First-principles data

At the DD-RSH-CAM level, wurtzite zinc telluride (uniaxially strained by +3% along [0001]) shows a calculated smallest valence-to-conduction band gap at the same k-point of 2.228 eV. When ZnTe (P63mc) is measured, the band gap is 2.3 eV (nanostructure, micro-photoluminescence of single nanowires at room temperature).
According to HSE06, Cd6ZnS2Se5 in R3m has a calculated smallest valence-to-conduction band gap at the same k-point of 1.589 eV and a directionally averaged hole effective mass (harmonic mean) of 0.331 m_e.
According to HSEsol+SOC, BaHOBr in P63mc (at the lattice parameters of SrHOBr) has a calculated smallest valence-to-conduction band gap at the same k-point of 6.075 eV.
According to MS2, wurtzite ZnS in P63mc has a calculated smallest valence-to-conduction band gap at the same k-point of 2.575 eV. In the lab, it shows a band gap of 3.91 eV (2H, 2 K, gap at Gamma).
At the MN12-SX level, Mg4SSe2Te in P-4m2 shows a calculated smallest valence-to-conduction band gap at the same k-point of 3.021 eV.
According to HSE06, CaLaZnNbO6 in P1 has a calculated smallest valence-to-conduction band gap at the same k-point of 5.086 eV, an arithmetic mean of the Voigt and Reuss shear moduli of 58.21 GPa, a VRH Young's modulus of 154.8 GPa, a Poisson's ratio (Voigt–Reuss–Hill average) of 0.330, a polycrystalline P-wave velocity of 6.291 km/s and a S-wave velocity of the polycrystalline material of 3.172 km/s.
At the TASK level, CsRbZnSe in F-43m shows a calculated smallest valence-to-conduction band gap at the same k-point of 3.019 eV.
At the DD-PBE0+SOC level, AuH4WNS4 in I-4 (at the lattice parameters of AgH4WNS4) shows a calculated smallest valence-to-conduction band gap at the same k-point of 2.711 eV.